With r²SCAN, we obtain for Ba2ZrTiO6 (space group Fm-3m) a heat of formation of -3.56 eV per atom.
With revPBE, we obtain for tetragonal Si4C3Ge (space group P-4m2) a DOS within ~0.2 eV of EF of 0.177 states/eV per atom.
With r2SCAN+D3(BJ), we obtain for tetragonal Ca2ScTaO6 (space group P4/mmm) an atomic volume of 12.7 Å³/atom.
With LDA, we obtain for hexagonal MnRhGe (space group P-62m) a DOS within ~0.2 eV of EF of 0.664 states/eV per atom, a spin polarization ratio near the Fermi energy of -43.80 % and a highest spin moment of any atom of 3.342 μB.
With GGA-PBEsol, we obtain for cubic MnGa2O4 (space group Fd-3m) (+3% axial strain along [110] at fixed cross-section) a net magnetic moment μ of 0.00 Bohr magnetons per atom.
Calculations on a free-standing 2D crystal of TiSn2S6 with LDA yield an electron affinity of 6.03 eV.
Calculations on tetragonal Ru2Co2PtAl5 (space group P4mm) with MACE-MPA-0 (machine-learned potential) (remark: without LO-TO splitting) yield a top zone-centre optical mode of 357 cm^-1.
Calculations on tetragonal BaPbZr2O6 (space group P4/mmm) with HSE03 yield a computed band gap of 4.38 eV.
With GGA-PBE, we obtain for orthorhombic VMo3Ge4Si4 (space group Imm2) (-1.2% (001) biaxial strain) an atomic volume of 14.1 Å³/atom.
Calculations on CoAuAg2 (space group Pmm2) with GGA-PBE yield an atomic volume of 16.3 Å³/atom.
Calculations on TiCoNi2Al4 (space group Pm) with PET-OMat-S (machine-learned potential) yield a frequency of the lowest Γ-point optical mode (negative values denote imaginary frequencies) of 87.10 cm^-1.
With GGA-PBE, we obtain for Heusler LuCu2In (space group Fm-3m) ([110]–[001] shear strain: +0.75%) a DOS within ~0.2 eV of EF of 0.320 states/eV per atom and a ⟨vF⟩ of 7.292 10⁵ m/s.
As measured, CoRh2O4 (Fd-3m) has a = 8.501 Å (spinel, quenched from 1073 K, X-ray diffraction). With GGA-PBE, we obtain for CoRh2O4 (space group Fd-3m) an a of 8.556 Å, a crystallographic density Dx of 6.971 g/cm³, an average nearest-neighbor distance ⟨dNN⟩ of 2.007 Å, a smallest first-neighbour distance of cobalt of 1.984 Å and a distance from Co to its farthest first-shell neighbor of 1.984 Å.
Calculations on cubic Rb4TiSe4 (space group P-43m) with GGA-PBE (remark: doubtful: it includes the strain energy of another functional's geometry) yield a heat of formation of -1.18 eV per atom.
With PBE+D3(BJ), we obtain for trigonal ordered SnS0.5SeTe0.5 (space group P3m1) an atomic volume of 25.9 Å³/atom.
With GGA-PBEsol, we obtain for tetragonal GdTiGe (space group I4/mmm) (under biaxial strain of -3% in the (001) plane, other dimensions fixed) an average nearest-neighbor distance ⟨dNN⟩ of 2.754 Å, a smallest first-neighbour distance of gadolinium of 2.890 Å and a distance from Gd to its farthest first-shell neighbor of 3.529 Å.
Calculations on orthorhombic SnS (space group Pnma) with GGA-PBEsol yield a frequency of the lowest Γ-point optical mode (negative values denote imaginary frequencies) of 39.54 cm^-1.
With GGA-PBEsol, we obtain for rhombohedral ordered LiCl0.5Br0.5 (space group R-3m) an atomic volume of 18.3 Å³/atom.
Calculations on tetragonal K3NbO8 (space group I-42m) (+1.2% (100) biaxial strain) with r²SCAN yield a computed lowest direct band-gap energy E_dir of 3.451 eV.
In experiments on BaMnO3 (α, BaNiO3 type, P63mc), the density is 6.06 g/cm³ (pycnometry). Calculations on hexagonal BaMnO3 (space group P6_3mc) ((10-10)-layered antiferromagnetic order) with GGA-PBEsol yield a crystallographic density Dx of 5.962 g/cm³ and an average nearest-neighbor distance ⟨dNN⟩ of 2.083 Å.
Calculations on monoclinic ordered AlP0.25As0.5Sb0.25 (space group Pm) (-0.75% (010) biaxial strain) with GGA-PBEsol yield a frequency of the lowest Γ-point optical mode (negative values denote imaginary frequencies) of 48.41 cm^-1.
Calculations on rhombohedral ScAlO3 (space group R32) with r²SCAN yield a heat of formation of -3.49 eV per atom.
Calculations on In2GeSiO7 (space group Cm) with LDA yield a conduction-band effective mass of 0.29 m₀.
With MACE-MPA-0+D3(BJ) (machine-learned potential), we obtain for monoclinic RuNiSi2 (space group P2_1) a frequency of the lowest Γ-point optical mode (negative values denote imaginary frequencies) of 130.2 cm^-1.
Calculations on rhombohedral Cr2AlNbSe6 (space group R3) with GGA-PBEsol yield a crystallographic density Dx of 5.917 g/cm³, an average nearest-neighbor distance ⟨dNN⟩ of 2.495 Å, an a of 6.355 Å, a lattice parameter c of 16.79 Å and an average nearest-neighbor distance at the 4-coordinate Se site of 2.541 Å.
In experiments on HfO2 (phase not stated), the band gap is 5.8 eV (approximate). Calculations on ferroelectric orthorhombic HfO2 with GGA-PBEsol yield a computed band gap of 4.44 eV.
Calculations on rhombohedral ordered In0.75Ga0.25P (space group R3m) with GGA-PBEsol yield an atomic volume of 24.1 Å³/atom.
Experiment gives Ag3VO4 (C2/c) a volume of 14.58 Å³/atom (100 K, diffraction). Calculations on Ag3VO4 (space group I-42m) with MACE-MPA-0+D3(BJ) (machine-learned potential) yield an atomic volume of 15.6 Å³/atom.
Calculations on rhombohedral LaOF (space group R-3m) with HSE06@PBE yield a computed lowest direct band-gap energy E_dir of 6.644 eV.
With r²SCAN, we obtain for cubic CuAl (space group Pm-3m) (remark: without LO-TO splitting) a top zone-centre optical mode of 264 cm^-1.
With GGA-PBEsol, we obtain for orthorhombic Mg3SSe2 (space group Imm2) (remark: doubtful) a direction-averaged hole mass mh (harmonic mean) of 1.028 m₀.
Calculations on Na2H8AsPO10 (space group Pm) (at 3 GPa) with GGA-PBEsol yield a conduction-band effective mass of 0.68 m₀.